Formula & Space group & System & Theory & Remark & Result & observed \\
\hline
ordered Si$_{0.875}$Ge$_{0.125}$ & Cm, no. 8 & point defect Ga$_\text{Ge}$, 1 out of 4 & PET-OMat-S (machine-learned potential) & - & substitutional energy 0.4 eV & - \\
HfZr2N3 & I4/mmm & (001) surface, 20.6 Å film & DFT-r2SCAN & doubtful: it includes the strain energy of another functional's geometry & γ$_{surf}$ 1.7 J m-2 & - \\
PbSn$_{2}$SSe$_{2}$ & P-3m1, no. 164 & (10-10) face, 3.6 Å thick film & DFT-PBE & - & γ$_{surf}$ 0.4 J m-2 & - \\
WNb intermetallic & - & (100) thin film, ~10 Å thick & optB88-vdW & - & mean density of states in a window of roughly ±0.2 eV centred on E$_{F}$ 1.199 states/eV per atom & - \\
cubic BAs & F-43m, no. 216 & - & HSE03 & - & calculated E$_{gap}$ 1.7 eV & band gap = 1.82 eV (cubic (zinc blende), single crystal, 300 K, UV-visible absorption) \\
MnFePtNi intermetallic & R3m, no. 160 & (11-20) face, 6.7 Å thick film & DFT-PBEsol & not the ground state & γ$_{surf}$ 2.3 J m-2 & - \\
GeSi$_{2}$C$_{2}$Sn & I-4m2, no. 119 & - & DFT-PBEsol & - & mean density of states in a window of roughly ±0.4 eV centred on E$_{F}$ 0.158 states/eV per atom & - \\
antiperovskite Sr3PbO & Pm-3m & - & DFT-PBE & - & B$_{0}$ 41 GPa & - \\
NiAg & - & (110) film, about 8 Å thick, with Li for the outermost Ag & DFT-PBEsol & - & calculated E$_{gap}$ 0.0 eV & - \\
Ga2SeS & P-6m2 & - & HSE06@PBE & - & calculated widest DOS gap near the Fermi level E$_{F}$ 1.818 eV; calculated HOMO-LUMO energy gap ΔE$_{HL}$ 1.818 eV & - \\
ScInNb$_{2}$S$_{4}$Se$_{4}$ & Cm, no. 8 & 2D sheet, number of layers: 2 & PBE+D3(BJ) & - & mean density of states in a window of roughly ±0.2 eV centred on E$_{F}$ 0.176 states/eV per atom & - \\
InGaSSe & R3m, no. 160 & 2D sheet, 1-layer & r²SCAN+D3(BJ) & doubtful & IP 6.6 eV & - \\
iron sulfide FeS & Pnma, no. 62 & (001) face, 8.4 Å thick film & DFT-PBE & doubtful & ⟨d$_{NN}$⟩ 2.193 Å; film thickness (nucleus to nucleus) 7.579 Å; closest atom–atom distance 2.129 Å & - \\
Ga$_{7}$AlSbP$_{2}$As$_{5}$ & Pm, no. 6 & - & DFT-PBEsol & - & ΔH$_{mix}$ relative to Ga$_{7}$AlP$_{3}$As$_{5}$ (Pm) and Ga$_{7}$AlSb$_{3}$As$_{5}$ (Pm) 12.14 meV per atom & - \\
Cd$_{3}$SSe$_{2}$ & P3m1, no. 156 & neutral point defect v$_\text{Se}$ (site 4 of 4), supercell of 36 atoms & DFT-PBEsol & doubtful & calculated widest DOS gap near the Fermi level E$_{F}$ 0.851 eV & - \\
SnGeO4 & Cmmm & In substituting for Ge, 1 in 4 & DFT (LDA) & doubtful: it includes the strain energy of another functional's geometry & substitutional energy 1.9 eV & - \\
ordered Hf$_{0.5}$Ti$_{0.5}$N & P2/m, no. 10 & - & DFT-PBE & - & mean density of states in a window of roughly ±0.4 eV centred on E$_{F}$ 0.418 states/eV per atom & - \\
potassium lanthanum ruthenium oxide KLaRu$_{2}$O$_{6}$ & Amm2, no. 38 & point defect Sb$_\text{Ru}$, 1 out of 6 & DFT-PBE & doubtful: it includes the strain energy of another functional's geometry & substitutional energy -1.2 eV & - \\
cubic ZnS & - & - & PBEsol+D3(BJ) & - & B$_{0}$ 87 GPa & bulk modulus = 77 GPa (zincblende, low-temperature limit) \\
Sr2HfZrO6 & I4/m & - & MACE-MPA-0 (machine-learned potential) & without LO-TO splitting & ω$_{max}$(Γ) 775 cm^-1 & - \\
Li2CdMn3O8 & R-3m & - & LDA+U & - & maximum atom-resolved spin moment 3.124 Bohr magnetons & - \\
1T-HfS2 & P-3m1 & sheet, 4 layers & r²SCAN+rVV10 & - & IP 6.6 eV & - \\
ordered Si$_{1.5}$Ge$_{1.5}$N$_{4}$ & Pm, no. 6 & - & DFT-r2SCAN & - & unit-cell parameter a 7.805 Å; unit-cell parameter b 2.990 Å; unit-cell parameter c 7.829 Å & - \\
iron tin arsenide FeSnAs & Pmn2$_{1}$, no. 31 & - & DFT-PBEsol & - & mean density of states in a window of roughly ±0.2 eV centred on E$_{F}$ 0.718 states/eV per atom & - \\
Na$_{6}$SbPS$_{8}$ & P-4, no. 81 & - & DFT-PBE & - & static relative permittivity 12 & - \\
FeB-type HfSi & - & point defect Nb$_\text{Hf}$, 25% Nb substitution & DFT-r2SCAN & - & unit-cell parameter a 6.785 Å; unit-cell parameter b 3.754 Å; unit-cell parameter c 5.181 Å; doped-site bond distance d$_{avg}$, averaged over the 7 nearest neighbours 2.701 Å; change in average atomic volume -2.499 % & - \\
WSiC$_{2}$ & R3m, no. 160 & point defect Ga$_\text{Si}$, 14.3% Ga substitution & DFT-PBE & - & mean density of states in a window of roughly ±0.4 eV centred on E$_{F}$ 0.383 states/eV per atom & - \\
GaAlNP & P3m1, no. 156 & (11-20) face, 3.5 Å thick film & DFT (LDA) & - & IP 5.8 eV & - \\
BaFe$_{2}$PAs & I4mm, no. 107 & (100) face, 7.8 Å thick film & revPBE & doubtful & workfunction 3.7 eV & - \\
Al2In2BP5 & Cm & (010) surface, 7.7 Å film & DFT (LDA) & - & IP 5.6 eV & - \\
face-centered cubic Ag & - & point defect Pt$_\text{Ag}$, 1 out of 27 & DFT-PBE & doubtful & mean density of states in a window of roughly ±0.4 eV centred on E$_{F}$ 0.259 states/eV per atom & - \\
In$_{2}$GaAlAs$_{2}$P$_{2}$ & P1, no. 1 & point defect Sn$_\text{In}$ (site 1 of 4), 1 out of 8 & DFT-PBE & doubtful: it includes the strain energy of another functional's geometry & substitutional energy 0.9 eV & - \\